double perovskite InSr₂SbO₆; r²SCAN (remark: without LO-TO splitting); ω_max(Γ): 740 cm⁻¹
Cs₂GeS₄ (C2/m, monoclinic); r²SCAN+rVV10 (remark: without LO-TO splitting); ω_max(Γ): 487 cm⁻¹
B1 zinc oxide; r²SCAN (remark: without LO-TO splitting); ω_max(Γ): 240 cm⁻¹; vs experiment: ZnO (P63mc): highest zone-centre phonon = 551.7 cm⁻¹ (single crystal, 10 K, inelastic neutron scattering)
Ba6Ca2Ru3TaO18 (P3m1); r²SCAN (remark: has imaginary modes; without LO-TO splitting); ω_max(Γ): 846 cm⁻¹
Ni6O7 (P-1); r²SCAN+U (remark: without LO-TO splitting); ω_max(Γ): 577 cm⁻¹
C₅H₆LiN₃O₃ (P2₁/c, monoclinic); r²SCAN+rVV10 (remark: without LO-TO splitting); ω_max(Γ): 3755 cm⁻¹
LaRbS₂ (R3̄m, rhombohedral); r²SCAN+rVV10 (remark: without LO-TO splitting); ω_max(Γ): 246 cm⁻¹
MoO₂(NO₃)₂ (molybdenyl nitrate) (P2₁/c, monoclinic); r²SCAN+rVV10 (remark: without LO-TO splitting); ω_max(Γ): 1700 cm⁻¹